Computed values

half-Heusler NbFeSb | DFT (PBEsol) | unit cell dimension a 5.892 Å | crystallographic density D$_{x}$ 8.785 g/cm³ | average nearest-neighbor distance 2.551 Å | minimum distance from Sb to its nearest neighbors 2.551 Å | maximum first-shell Sb–neighbour separation r$_{max}$ 2.551 Å; vs observed: a = 5.956 Å (300 K, powder XRD)
CaCu$_{5}$ (space group P6/mmm, No. 191), +0.5% biaxial strain in the (11-20) plane | DFT (PBEsol) | unit cell dimension a 5.022 Å | unit cell dimension c 4.000 Å | crystallographic density D$_{x}$ 6.835 g/cm³ | average nearest-neighbor distance 2.537 Å | minimum distance from Cu to its nearest neighbors 2.465 Å | maximum first-shell Cu–neighbour separation r$_{max}$ 2.511 Å; vs observed: unstrained CaCu5 (CaCu5 type, P6/mmm): a = 5.1, c = 4.1 Å
Nb$_{2}$VN$_{3}$ (space group Immm, No. 71), at 1.5 GPa | DFT (PBEsol) | unit cell dimension a 3.023 Å | unit-cell parameter b 4.302 Å | unit cell dimension c 9.089 Å | crystallographic density D$_{x}$ 7.832 g/cm³ | average nearest-neighbor distance 2.112 Å | minimum distance from V to its nearest neighbors 2.071 Å
Co$_{2}$NiSi$_{6}$ (space group P$\bar{3}$m1, No. 164), -2.4% biaxial strain in the (0001) plane | DFT (PBEsol) | unit cell dimension a 3.682 Å | unit cell dimension c 9.384 Å | crystallographic density D$_{x}$ 5.200 g/cm³ | average nearest-neighbor distance 2.270 Å | minimum distance from Ni to its nearest neighbors 2.288 Å | maximum first-shell Ni–neighbour separation r$_{max}$ 2.361 Å
ordered Cd$_{0.75}$Zn$_{0.25}$Se (space group P3m1, No. 156) | DFT (PBE) | unit cell dimension a 4.297 Å | unit cell dimension c 14.14 Å | crystallographic density D$_{x}$ 5.277 g/cm³ | average nearest-neighbor distance 2.609 Å
CaMgFeH$_{6}$ (space group F$\bar{4}$3m, No. 216) | DFT (PBEsol) | unit cell dimension a 6.650 Å | crystallographic density D$_{x}$ 2.852 g/cm³ | average nearest-neighbor distance 1.750 Å | minimum distance from Ca to its nearest neighbors 2.353 Å | maximum first-shell Ca–neighbour separation r$_{max}$ 2.353 Å
WMoO6 (space group Cmm2), at 6 GPa | DFT (PBE) | unit cell dimension a 10.68 Å | unit-cell parameter b 10.71 Å | unit cell dimension c 3.872 Å | crystallographic density D$_{x}$ 5.637 g/cm³ | average nearest-neighbor distance 1.782 Å | minimum distance from Mo to its nearest neighbors 1.735 Å
NbHf3O8 (space group C222) | DFT (PBEsol) | unit cell dimension a 5.628 Å | unit-cell parameter b 10.29 Å | unit cell dimension c 5.622 Å | crystallographic density D$_{x}$ 7.717 g/cm³ | average nearest-neighbor distance 2.037 Å | minimum distance from Hf to its nearest neighbors 2.044 Å